formula & space group & case & theory & remark & result & experimental value \\
\hline
orthorhombic PbCdCs$_2$ & #63 & - & DD-RSH-CAM & - & computed largest eigenvalue gap in the neighborhood of the Fermi level 0.636 eV; computed gap between the highest occupied and lowest unoccupied levels 0.636 eV & - \\
monoclinic SnSTe & #5 & neutral missing S atom (VS), 36 atoms per supercell & hybrid DFT (HSE06) & - & computed largest eigenvalue gap in the neighborhood of the Fermi level 1.708 eV; computed gap between the highest occupied and lowest unoccupied levels 1.708 eV & - \\
InGa2AlSb4 & I-42m & - & hybrid DFT (HSE06) & - & computed largest eigenvalue gap in the neighborhood of the Fermi level 0.825 eV; computed gap between the highest occupied and lowest unoccupied levels 0.825 eV & - \\
tetragonal PtTiSr$_2$O$_6$ & #87 & Ga on the Pt site (GaPt), substitution level 1/4 & r2SCAN+D3(BJ) & doubtful: the moment doesn't fit the electron count, so bands are partly filled on this k-mesh & computed largest eigenvalue gap in the neighborhood of the Fermi level 1.466 eV; computed gap between the highest occupied and lowest unoccupied levels 0.000 eV & - \\
tungstenite (WS$_2$) & #194 & - & DFT-LDA & - & computed largest eigenvalue gap in the neighborhood of the Fermi level 0.924 eV; computed gap between the highest occupied and lowest unoccupied levels 0.924 eV & band gap 1.4 eV (layered van der Waals crystal, 300 K, ionic liquid-gated ambipolar transistor transfer curves) \\
rhombohedral Ni$_2$CaP$_2$O$_8$ & #148 & neutral missing Ca atom (VCa), 52 atoms per supercell & HLE17 & doubtful & computed largest eigenvalue gap in the neighborhood of the Fermi level 1.638 eV; computed gap between the highest occupied and lowest unoccupied levels 0.093 eV & - \\
triclinic VS$_2$N$_3$Cl$_2$ & #2 & - & HSE06+D3(BJ) & - & computed largest eigenvalue gap in the neighborhood of the Fermi level 1.626 eV; computed gap between the highest occupied and lowest unoccupied levels 1.626 eV & - \\
Mg2Mo3O8 & P63mc & - & DFT (r2SCAN) & - & computed largest eigenvalue gap in the neighborhood of the Fermi level 1.050 eV; computed gap between the highest occupied and lowest unoccupied levels 1.050 eV & - \\
triclinic GaCrSe$_3$ & #2 & - & DFT-LDA & - & computed largest eigenvalue gap in the neighborhood of the Fermi level 0.577 eV; computed gap between the highest occupied and lowest unoccupied levels 0.577 eV & - \\
rhombohedral PbZrCa$_2$O$_6$ & #146 & - & hybrid DFT (HSE06) & - & computed largest eigenvalue gap in the neighborhood of the Fermi level 4.139 eV; computed gap between the highest occupied and lowest unoccupied levels 4.139 eV & - \\
monoclinic Al$_5$Ga$_3$As$_7$Sb & #8 & Hg on the Ga site (HgGa) (site 2 of 3), substitution level 1/6 & hybrid DFT (HSE06) & - & computed largest eigenvalue gap in the neighborhood of the Fermi level 1.233 eV; computed gap between the highest occupied and lowest unoccupied levels 0.000 eV & - \\
hexagonal MoWS$_2$Se$_2$ & #187 & - & GFN1-xTB (tight binding) & doubtful: it relaxed to a cell whose proportions differ from the given one's by over 8% & computed largest eigenvalue gap in the neighborhood of the Fermi level 0.344 eV; computed gap between the highest occupied and lowest unoccupied levels 0.344 eV & MoWS2Se2 (alloy, P63/mmc): optical gap 1.74 eV (nanostructure, UV-Vis absorbance) \\
Zr$_3$HfS$_8$ & - & Te on the S site (TeS) (next to 3 Zr) in a sheet, substitution level 1/24 & N12-SX & - & computed largest eigenvalue gap in the neighborhood of the Fermi level 1.778 eV; computed gap between the highest occupied and lowest unoccupied levels 1.778 eV & - \\
rhombohedral Ag$_3$TeSe$_3$Br & #160 & - & HSEsol & - & computed largest eigenvalue gap in the neighborhood of the Fermi level 1.719 eV; computed gap between the highest occupied and lowest unoccupied levels 1.719 eV & - \\
monoclinic Y$_2$CaSe$_4$ & #10 & P on the Se site (PSe) (5-fold site), substitution level 1/16 & r2SCAN+rVV10 & - & computed largest eigenvalue gap in the neighborhood of the Fermi level 1.173 eV; computed gap between the highest occupied and lowest unoccupied levels 0.235 eV & - \\
Fr4ZnP2 & R-3m & Si substituting for P, 1 in 8 & EV93 & doubtful & computed largest eigenvalue gap in the neighborhood of the Fermi level 0.429 eV & - \\